Computed values

PBE+D3 gives antifluorite dimagnesium stannide an average volume per atom of 25.6 Å^3/atom. In experiments on it, the volume is 25.80 Å³/atom (diffraction). DFT (PBEsol) gives IrCoNiSi6 (space group P3m1) an average DOS within approximately ±0.2 eV of the Fermi level of 0.231 states/eV per atom. PET-OMat-S (machine-learned potential) gives GaAsP2Se6 (space group P21) an E_form of -0.09 eV/atom. DFT (PBE) predicts that KNbO3 (space group Pm-3m) (+3% biaxial strain in the (001) plane, other dimensions held) has a strain energy of 28.96 meV atom⁻¹ and a mean biaxial stress (tension positive) of 11.30 GPa. DFT-LDA predicts that rock-salt silver monochloride (space group Fm-3m) (cell parameters taken from NaCl) (remark: without LO-TO splitting) has a highest phonon wavenumber at q = 0 (without LO–TO splitting) of 115 cm-1. Experiment gives unstrained AgCl (Fm-3m) a highest zone-centre phonon of 105 cm⁻¹ (290 K, far-infrared reflection). r2SCAN meta-GGA predicts that LiIr2Sn (space group Fm-3m) has an average DOS within approximately ±0.2 eV of the Fermi level of 0.245 states/eV per atom and a mean Fermi speed of 10.27 10⁵ m/s. DFT (PBEsol) predicts that CoZnO2 (space group P3m1) (biaxial ε_∥ = -1%, (0001) plane) (remark: not the ground state; doubtful: the average over energy may be far from the value at the Fermi level itself, and can even change the other way) has an average DOS within approximately ±0.2 eV of the Fermi level of 0.511 states/eV per atom. DFT (PBE) predicts that LaNdO3 (space group P3m1) (biaxial ε_∥ = -0.5%, (0001) plane) has a magnetic moment per atom of 0.60 Bohr magnetons per atom. DFT (PBEsol) predicts that SrAl2HfO6 (space group R32) (remark: doubtful) has a direction-averaged hole mass m_h (harmonic mean) of 1.035 m_0. DFT (PBE) predicts that AlB4P5 (space group Cm) has a lattice parameter a of 11.09 Å, a unit-cell edge length b of 3.320 Å, a c-axis lattice parameter of 8.248 Å, a calculated density of 2.808 g/cm^3, a mean nearest-neighbor separation of 2.013 Å and a conventional unit cell angle β of 118.8 degrees. PBE+D3(BJ) predicts that SrC2N2S2 (space group C2/c) has a calculated smallest direct gap of 3.825 eV. GLLB-SC gives MgZnO2 (space group P3m1) a calculated band gap of 3.96 eV. Experiment gives Mg0.5Zn0.5O (alloy) a band gap of 4.5 eV (film). DFT-LDA gives fcc elemental lead (P = 2 GPa) an average DOS within approximately ±0.2 eV of the Fermi level of 0.478 states/eV per atom, a mean Fermi speed of 14.59 10⁵ m/s, a Drude plasma energy ħω_p averaged over directions of 9.742 eV and a ⟨ρλ⟩ (orientational average) of 7.743 10⁻¹⁶ Ω m². In experiments on Pb (Fm-3m) at ambient pressure, the plasma energy is 7.36 eV (Drude fit by eye to infrared optical constants). DFT (PBEsol) predicts that HgCoOSe (space group P3m1) (remark: not the ground state; doubtful) has a maximum spin magnetic moment on a single atom of 1.455 μB. MACE-MPA-0+D3(BJ) (machine-learned potential) gives Ba2YBiO6 (space group P4/mmm) a lowest zone-center optical phonon frequency (negative if imaginary) of -103.5 cm-1. DFT (PBE) gives Pb3Zr2TiO9 (space group Amm2) a calculated band gap of 2.69 eV. DFT (PBE) predicts that GeTiO3 (space group P4mm) (remark: doubtful) has an average electron effective mass of 1.33 m_0. DFT (PBEsol) predicts that Ni2GaSb (space group Pmn21) (+2.4% [001] uniaxial strain) has an average volume per atom of 14.9 Å^3/atom. WC predicts that In3GaBi4 (space group P-43m) has an average DOS within approximately ±0.2 eV of the Fermi level of 0.093 states/eV per atom. HSE06 hybrid DFT gives BaSrHfSnO6 (space group F-43m) a calculated band gap of 5.86 eV. DFT (PBE) gives TiV2Ni9 (space group R-3m) an average volume per atom of 11.3 Å^3/atom. DFT (PBE) gives Ta6NbNi6C8 (space group P6/m) a lattice parameter a of 9.614 Å and a c-axis lattice parameter of 2.993 Å. PET-OMAD-S (machine-learned potential) predicts that Zn4Se3Te (space group Cm) (remark: without LO-TO splitting) has a highest phonon wavenumber at q = 0 (without LO–TO splitting) of 221 cm-1. PET-MAD-S 1.6 (machine-learned potential) gives monteponite (cadmium monoxide) an average volume per atom of 13.0 Å^3/atom. Experiment gives CdO (Fm-3m) a volume of 12.95 Å³/atom (diffraction). DFT (PBEsol) gives LaSF (space group P4/nmm) an average volume per atom of 18.4 Å^3/atom. Measurements on it find a volume of 18.96 Å³/atom (diffraction). r2SCAN+rVV10 gives Mg2YVO6 (space group Cc) (cell parameters taken from Mg2InVO6) a calculated smallest direct gap of 2.550 eV. DFT (PBEsol) gives carbon dioxide (space group Ima2) an average volume per atom of 9.2 Å^3/atom. Measurements on CO2 (Pa-3) find a volume of 14.82 Å³/atom (150 K, diffraction). DFT (PBEsol) gives GeSiN2O (space group Cc) a calculated smallest direct gap of 3.830 eV. GFN1-xTB (tight binding) gives rock-salt InN (space group Fm-3m) (+0.75% uniaxial strain along [001]) an average volume per atom of 14.4 Å^3/atom. In experiments on unstrained InN (P63mc), the volume is 15.39 Å³/atom (diffraction). DFT (PBE) predicts that V2GeSn (space group R3m) has a lowest zone-center optical phonon frequency (negative if imaginary) of 84.13 cm-1. DFT (PBE) gives La2RuVO6 (space group P4/mmm) a lattice parameter a of 3.998 Å, a c-axis lattice parameter of 7.682 Å, a calculated density of 7.110 g/cm^3, a mean nearest-neighbor separation of 2.106 Å, a minimum distance from La to its nearest neighbors of 2.746 Å and a longest center-to-vertex distance in the La coordination polyhedron of 2.829 Å. DFT (PBEsol) predicts that BaNi2PAs (space group I4mm) (+1% biaxial strain in the (001) plane, other dimensions held) has a strain energy of 1.793 meV atom⁻¹ and a mean biaxial stress (tension positive) of 1.700 GPa.